Calculated properties

delafossite LaCuO$_2$ [#166]
functional: HISS
calculated largest gap near E$_F$: 4.383 eV
calculated energy gap between occupied and unoccupied states: 4.383 eV

monazite-type lanthanum arsenate [#14], P substitutional on As, 1/4 substitution
functional: PBEsol
calculated largest gap near E$_F$: 4.332 eV
calculated energy gap between occupied and unoccupied states: 4.332 eV

RbMgBi [P4/nmm], neutral Mg vacancy, 24-atom cell
functional: HSE06
remark: doubtful: the moment doesn't fit the electron count, so bands are partly filled on this k-mesh
calculated largest gap near E$_F$: 0.268 eV
calculated energy gap between occupied and unoccupied states: 0.000 eV
total magnetic moment per cell: 1.5 μB
largest local spin magnetic moment μ$_{spin}$: 0.206 μB

PtSe$_2$Br$_2$, neutral Se monovacancy in a sheet, 20-atom supercell
functional: HISS
calculated largest gap near E$_F$: 0.746 eV
calculated energy gap between occupied and unoccupied states: 0.581 eV

macedonite (PTO), vanadium substitutional on Ti, dopant: V, 8.33%
functional: LDA+U
calculated largest gap near E$_F$: 2.224 eV
calculated energy gap between occupied and unoccupied states: 2.224 eV

BaTa$_2$O$_6$ (barium metatantalate) [#12]
functional: rev-vdW-DF2
calculated largest gap near E$_F$: 4.034 eV
calculated energy gap between occupied and unoccupied states: 4.034 eV
measured: BaTa2O6 (orthorhombic): band gap = 4.1 eV

GaAl$_7$N$_8$ (gallium aluminum nitride) [#42], neutral Al monovacancy (site 3 of 4), 48-atom supercell
functional: LDA
remark: doubtful: the moment doesn't fit the electron count, so bands are partly filled on this k-mesh
calculated largest gap near E$_F$: 3.108 eV
calculated energy gap between occupied and unoccupied states: 0.000 eV

K$_2$AlH$_5$ (potassium aluminum hydride) [#123], Sn substitutional on Al, 1/4 substitution
functional: r2SCAN
remark: doubtful: the moment doesn't fit the electron count, so bands are partly filled on this k-mesh
calculated largest gap near E$_F$: 1.576 eV
calculated energy gap between occupied and unoccupied states: 0.000 eV

MgCu2SiS4 [Pmn21], Hf substituting for Cu, 1 in 8
functional: HSE06
calculated largest gap near E$_F$: 1.143 eV
calculated energy gap between occupied and unoccupied states: 1.143 eV
total magnetic moment per cell: 1 μB
measured: undoped MgCu2SiS4 (Pmn21): optical gap = 3.2 eV (at an unstated temperature, by diffuse reflectance)

ScGa$_3$Al$_2$N$_6$ (scandium gallium aluminum nitride) [#146], neutral Al monovacancy (site 1 of 2), 48-atom supercell
functional: SCAN+rVV10
calculated largest gap near E$_F$: 1.683 eV
calculated energy gap between occupied and unoccupied states: 0.462 eV

Zr2TiGeO8 [C222], V substituting for Ti, 1 in 4
functional: DD-r2SCANH
remark: doubtful
calculated largest gap near E$_F$: 4.304 eV

LiCa$_2$NSe [#123], neutral Xe at an interstitial site, 40-atom supercell
functional: HSE06
calculated largest gap near E$_F$: 1.673 eV
calculated energy gap between occupied and unoccupied states: 1.673 eV

In$_4$GaAl$_3$Sb$_8$ (indium gallium aluminum antimonide) [#42], neutral In-on-Al antisite (site 1 of 2), 32-atom supercell
functional: HSE06
calculated largest gap near E$_F$: 0.897 eV
calculated energy gap between occupied and unoccupied states: 0.897 eV

chalcopyrite silver thiogallate, Li substitutional on Ag, 1/8 substitution
functional: r2SCAN+D3(BJ)-ATM
calculated largest gap near E$_F$: 1.751 eV
calculated energy gap between occupied and unoccupied states: 1.751 eV
measured: undoped AgGaS2 (I-42d): band gap = 2.6 eV

wurtzite boron phosphide [#186], neutral B monovacancy, 36-atom supercell
functional: r2SCAN
calculated largest gap near E$_F$: 0.559 eV
calculated energy gap between occupied and unoccupied states: 0.000 eV
measured: undoped BP (F-43m): band gap = 2.0 eV (298 K)

P$_4$N$_6$O [#58], Sb substitutional on P (next to 4 N), 1/16 substitution
functional: r2SCAN
calculated largest gap near E$_F$: 3.269 eV
calculated energy gap between occupied and unoccupied states: 3.269 eV